Computed values

| Crystal | Space group | System | Functional | Mean atomic volume [A^3/atom] | measured |
|---|---|---|---|---|---|
| Sc3SnN | Pm-3m | - | GGA-PBEsol | 17.1 | - |
| cubic BaZrO3 | Pm-3m | started as Amm2 | GGA-PBEsol | 14.6 | volume 14.73 Å³/atom (diffraction) |
| ordered Sn$_{0.4}$Si$_{0.6}$ | Cm | +2% biaxial strain in the (001) plane | GGA-PBEsol | 25.8 | - |
| rock-salt ZrN | Fm-3m | - | r²SCAN | 12.1 | volume 11.99 Å³/atom (diffraction) |
| Mg$_2$AsF | R$\bar{3}$m | at 10 GPa | PET-OMat-S (machine-learned potential) | 14.7 | - |
| LaAu | Cmcm | +0.5% biaxial strain in the (001) plane | GGA-PBEsol | 26.7 | - |
| Zr2Ti4NbN7 | R-3m | +1.5% biaxial strain in the (0001) plane | r2SCAN+rVV10 | 10.6 | - |
| Ta$_2$O$_5$ | I4/mmm | - | GGA-PBEsol | 18.6 | Ta2O5 (Pmmm): volume 12.73 Å³/atom (diffraction) |
| Ba$_2$TiNbSe$_6$ | P$\bar{3}$m1 | - | GGA-PBEsol | 25.2 | - |
| RuIrCo | Imm2 | - | GGA-PBE | 13.0 | - |
| CaIn | Pm$\bar{3}$m | +1% uniaxial strain along [111] | PW91 | 29.4 | - |
| TiSi$_3$O$_8$ | C2 | - | MACE-MPA-0 (machine-learned potential) | 16.7 | - |
| TiSiO$_4$ | Ima2 | at 3 GPa | MACE-MPA-0+D3(BJ) (machine-learned potential) | 16.8 | - |
| ScTaPb$_2$Ge$_2$ | C2 | +1.5% biaxial strain in the (100) plane | GGA-PBE | 21.5 | - |
| rock-salt BaS | - | - | rSCAN | 33.3 | volume 32.58 Å³/atom (diffraction) |
| Sn$_2$AlTaO$_6$ | P4/mmm | - | SevenNet-l3i5 (machine-learned potential) | 12.4 | - |
| Zr$_3$Mo$_2$VN$_6$ | P3m1 | - | GGA-PBEsol | 10.7 | - |
| MgTe | F-43m | - | PW91 | 34.9 | MgTe (P63mc): volume 33.00 Å³/atom (diffraction) |
| CrMn$_3$O$_8$ | C2/m | +0.8% uniaxial strain along [001] | GGA-PBE | 9.5 | - |
| Ru3Co2Ni | P4/mmm | - | GGA-PBE | 12.5 | - |
| TiNbCN | P4/mmm | - | GGA-PBE | 10.5 | - |
| ZnVO$_2$S | P4/mmm | - | MACE-MPA-0 (machine-learned potential) | 14.8 | - |
| Tl$_6$Sb$_5$Bi | P$\bar{4}$m2 | - | SevenNet-0 (machine-learned potential) | 39.7 | - |
| SiSn | P63mc | - | PET-OMat-S (machine-learned potential) | 28.0 | - |